Q: What does DFT-r2SCAN give for the (100) surface of rock-salt ScN (Fm-3m)?
A: The specific surface energy is 1.36 J m-2.

Task: estimate the Boltzmann equation in r2SCAN result for Cu2BeSiS4 (I-42m).
Answer: wave-like tunneling fraction of the lattice thermal conductivity at 300 K from the Boltzmann transport equation with r2SCAN 1.71 %, κL,max/κL,min at 300 K (r2SCAN, BTE) 1.14, r2SCAN phonon thermal conductivity κph in the direction of poorest heat conduction at 300 K 9.20 W/mK, r2SCAN BTE mode-averaged phonon linewidth normalized by frequency at 300 K 2.12 % and average κL at 300 K (BTE, r2SCAN) 10.03 W/mK

Q: What does r2SCAN+U give for rutile MnF2 (P42/mnm)?
A: The volume is 13.2 Å^3/atom.
Measurements on MnF2 (P42/mnm) find a volume of 13.11 Å³/atom (diffraction).

Q: What does r2SCAN+rVV10 give for the (11-23) surface plane of In4Y3Ca (R-3m) (remark: perhaps lowered by a distortion)?
A: The specific surface energy is 1.10 J m-2.

Task: estimate the r2SCAN+U result for SrLaFeSnO6 (P21).
Answer: incompressibility 167 GPa

Q: What does Meep, on r2SCAN give for Pt4Y (Imma)?
A: The wire-grid polarisation extinction ratio for 193 nm light is 19.4 dB and the wire-grid polarizer transmittance at 193 nm is 29 %.

Q: What does DFT-r2SCAN give for the (2 2 1) surface plane of Pt4Mg3Sc (Pmma)?
A: The specific surface energy is 1.38 J m-2.

Q: What does DFT-r2SCAN give for IrCo2 (Cmcm)?
A: The shear modulus is 107 GPa and the Young modulus is 277 GPa.

Q: What does G0W0@r2SCAN (with r2SCAN's spin-orbit coupling added) give for LiLaC2N4 (P21/m)?
A: The calculated min. direct gap (G0W0, incl. SOC) is 5.28 eV and the lowest direct bandgap relative to the fundamental bandgap (one-shot GW with spin-orbit interaction) is 0.21 eV.

Q: What does DFT-PBEsol give for PtBiSe (P213)?
A: The phonon-limited resistivity along the most conductive direction at 300 K is 43.13 μΩ cm, the electrical resistivity anisotropy ratio (max/min) is 1.00, the ρph(77 K) from Ziman's resistivity formula is 8.70 μΩ cm, the temperature coefficient of the phonon-limited resistivity at 300 K is 0.347 % per K, the Drude scattering time τ at 300 K is 9.1 fs and the PBEsol plasma energy is 3.53 eV.

Task: estimate the DFT-r2SCAN result for BaRh5As3 (Cmcm).
Answer: minimum over directions of the r2SCAN phonon-limited resistivity ρ at 300 K 83.27 μΩ cm

Task: estimate the r2SCAN+rVV10 result for Zn3BeTe4 (I-42m).
Answer: density 5.59 g/cm3, decomposition energy ΔEd (compound minus competing phases) 6 meV atom⁻¹ and atomization energy per atom 2.88 eV per atom